Task: estimate the HSE06 result for AlGa<sub>2</sub>BAs<sub>4</sub> [R3m, #160].
Answer: calculated minimum direct energy gap 0.803 eV and hole effective mass (harmonic mean over directions) 0.169 m₀

Task: estimate the HSE06 result for intermetallic Ba<sub>2</sub>CuZn [R3m, #160].
Answer: mean atomic volume 39.2 Å³/atom

Task: estimate the LDA result for RuPt<sub>5</sub>Ge<sub>2</sub>Si [Amm2, #38].
Answer: formation energy per atom -0.38 eV atom⁻¹

Q: What does MACE-MPA-0 (machine-learned potential) give for Na<sub>2</sub>Ag<sub>2</sub>TiSe<sub>4</sub> (sodium silver titanium selenide) [C222, #21] (remark: without LO-TO splitting)?
A: The highest phonon wavenumber at q = 0 (without LO–TO splitting) is 288 1/cm.

Task: estimate the LAK result for infinite-layer CuSrO<sub>2</sub> [P4/mmm, #123] (+1.6% (001) biaxial strain, out-of-plane dimension fixed).
Answer: calculated E<sub>g</sub> 0.00 eV
Experiment gives CuSrO2 (Cmcm) an optical gap of 1.42 eV (roughly, for light polarised along the Cu–O chains, at 300 K, by optical absorption and photoreflectance, on a single crystal).

Task: estimate the rev-vdW-DF2 result for ordered In<sub>0.8</sub>Ga<sub>0.2</sub>P [I-4, #82].
Answer: mean atomic volume 25.2 Å³/atom

Q: What does r2SCAN give for Na<sub>2</sub>BiInSe<sub>4</sub> (sodium bismuth indium selenide) [P2/m, #10]?
A: The m<sub>e</sub>* is 0.20 m₀.

Task: estimate the PBEsol result for intermetallic W<sub>2</sub>IrRu [I4/mmm, #139].
Answer: bulk modulus 347 GPa

Q: What does r2SCAN give for BeZn<sub>3</sub>Te<sub>4</sub> (beryllium zinc telluride) [P-4m2, #115]?
A: The lowest optical-branch frequency at the BZ center (negative for an imaginary mode) is 51.41 1/cm, the mean electronic dielectric constant ε<sub>∞</sub> is 7.586 and the long-wavelength index of refraction (isotropic average) is 2.754.

Q: What does SevenNet-0 (machine-learned potential) give for Mg<sub>5</sub>CdS<sub>4</sub>Te<sub>2</sub> [P3m1, #156]?
A: The elastic tensor component C<sub>44</sub> is 13.62 GPa, the ν (Hill average) is 0.341, the longitudinal sound speed in the polycrystalline material is 4.543 km/s, the aggregate shear-wave velocity V<sub>S</sub> is 2.233 km/s and the elastic Debye temperature θ<sub>D</sub> is 248.4 K.

Task: estimate the CHGNet 0.3.0 (machine-learned potential) result for Hf<sub>3</sub>CO<sub>2</sub> [Immm, #71] (+1% (001) biaxial strain).
Answer: mean atomic volume 12.6 Å³/atom

Task: estimate the AM05 result for Ba2Br5 [Ibam].
Answer: density of states within about 0.4 eV of the Fermi energy 0.200 states/eV per atom

Q: What does rev-vdW-DF2 give for Na3BiS4 [I-42m]?
A: The formation energy per atom is -0.70 eV atom⁻¹.

Q: What does r²SCAN+D3(BJ) give for SiS<sub>2</sub> [Ibam, #72] (P = 6 GPa) (remark: without LO-TO splitting)?
A: The highest phonon wavenumber at q = 0 (without LO–TO splitting) is 652 1/cm.
Experimentally, SiS2 (bulk chain structure of edge-sharing tetrahedra, Ibam) at ambient pressure has a highest zone-centre phonon of 630 cm⁻¹ (Raman).

Q: What does B3PW91 give for In5AlAs2Sb4 [P3m1] (+2% biaxial strain in the (0001) plane)?
A: The calculated E<sub>g</sub> is 0.42 eV.

Q: What does PBEsol give for Hf2PbC [P63/mmc] (-1.5% biaxial strain in the (0001) plane)?
A: The lowest optical-branch frequency at the BZ center (negative for an imaginary mode) is 44.29 1/cm.